DFT results

With PBEsol+DMFT at 600 K, we obtain for LiCoAlF6 (P42nm) (double counting: following, kelvin: 600) a mean lasting moment of the Co atoms by DMFT of 2.9 μB.

As measured, MgH2 (P42/mnm) has a volume of 10.27 Å³/atom (diffraction). With DFT-r2SCAN, we obtain for β-MgH2 (Pa-3, cubic) a volume of 9.1 Å³ per atom.

Calculations on NaLaO2 (R-3m) with DFT-PBE yield a formation energy of -2.62 eV per atom.

Calculations on CrTe2 (Fd-3m, cubic) with DFT-PBE yield a lead of parallel spins over the best other order of 11.3 meV per magnetic atom.